Computed values

[EAM (force field)] W3Co3Al2 (R32): volume = 14.9 Å³/atom
[MACE-MPA-0 (machine-learned potential)] Mn2Co2Ni5 (C2/m): lowest optical phonon at the zone centre (negative if imaginary) = 148.3 cm⁻¹
[PET-MAD-S 1.6 (machine-learned potential)] YScTl2Se4 (P1): shear modulus (Hill average) = 26.73 GPa, Young's modulus (Hill average) = 66.02 GPa, highest zone-centre vibration of the computed cell = 242.1 cm⁻¹, energy relative to the P2/m order = -2.081 meV/atom, Poisson's ratio (Hill average) = 0.235, longitudinal speed of sound in a polycrystal = 3.462 km/s
[vdW-DF] AgInTeSe (P1), P1 order with 58% unlike pairs (remark: doubtful: it includes the strain energy of another functional's geometry): energy relative to the I212121 order = 0.101 meV/atom
[SCAN+rVV10] AuS2I (C222_1): mean electron effective mass = 0.32 m_e
[rVV10] WSn2S6 (R-3): lowest optical phonon at the zone centre (negative if imaginary) = -72.15 cm⁻¹
[DFT (r2SCAN)] SnSiO4 (P312), +3% biaxial strain in the (0001) plane: volume = 20.3 Å³/atom
[DFT (r2SCAN)] La3PbN2 (I4/mmm): density = 7.282 g/cm³, mean distance to the nearest neighbour = 2.634 Å, lattice constant a = 4.902 Å, lattice constant c = 12.37 Å, mean distance from the Pb site to its 22 nearest neighbours = 3.945 Å
[DFT (r2SCAN)] Ba2CoKN (P4/mmm): density = 4.827 g/cm³, mean distance to the nearest neighbour = 2.642 Å, lattice constant a = 6.067 Å, lattice constant c = 3.615 Å, mean distance from the K site to its 10 nearest neighbours = 3.548 Å
[r2SCAN+SOC] Ta3Mo2CN4 (P3m1): formation energy = -0.88 eV/atom
[PET-OMat-S (machine-learned potential)] VPd3 (Fmmm), +1% biaxial strain in the (001) plane: energy relative to the unstrained cell = 1.908 meV/atom, mean in-plane stress, positive in tension = 2.043 GPa
[DFT (r2SCAN)] MgCdZnSe3 (P63mc): hole mass (harmonic mean over directions) = 0.515 m_e, median energy of the optical transitions = 5.961 eV
[r2SCAN+SOC] HfFeBC (P4/nmm), +4.5% biaxial strain in the (001) plane, other dimensions held (remark: not the ground state): density of states within about 0.2 eV of the Fermi level = 0.361 states/eV per atom, largest spin moment on one atom = 1.776 μB, largest orbital moment on one atom, in size = 0.040 μB
[hybrid DFT (HSE06)] BaSrCo4O8 (P-31m) (remark: not the ground state; doubtful: the run may have ended in a false, metastable or unconverged electronic or spin state): largest spin moment on one atom = 2.081 μB
[PET-OMat-S (machine-learned potential)] MnAl4 (I4/m): formation energy = -0.15 eV/atom; vs experimental value: MnAl4 (P63/mmc): formation enthalpy -108.4 kJ/mol
[DFT (r2SCAN)] Rb5RhSO2 (P4/mmm) (remark: doubtful): hole mass (harmonic mean over directions) = 3.560 m_e
[DFT-PBEsol] Ge7C (P-43m): volume = 19.8 Å³/atom
[DFT (r2SCAN)] Ta4AuC2As (P-6m2) (remark: doubtful: the average over energy may be far from the value at the Fermi level itself, and can even change the other way): density of states within about 0.2 eV of the Fermi level = 0.321 states/eV per atom
[rVV10] alpha-Bi2Te3, +2.4% uniaxial strain along [0001]: volume = 36.5 Å³/atom; vs experimental value: unstrained Bi2Te3 (R-3m): volume 33.87 Å³/atom (diffraction)
[hybrid DFT (HSE06)] Ta2Mo5 (C2/m): density of states within about 0.2 eV of the Fermi level = 0.404 states/eV per atom
[hybrid DFT (HSE06)] FeAg2ZnO4 (P2/m), spins up-up-down: net magnetic moment = 0.08 μB/atom
[DFT-PBEsol] Mn2Pt5Co (P3m1), +3% biaxial strain in the (0001) plane, other dimensions held (remark: doubtful): energy relative to the unstrained cell = 34.04 meV/atom
[rev-vdW-DF2] GaBr2I (C2/m), on the lattice of ScBr2I: calculated band gap = 1.55 eV
[hybrid DFT (HSE06)] LaMnSb2 (P4/nmm): net magnetic moment = 0.00 μB/atom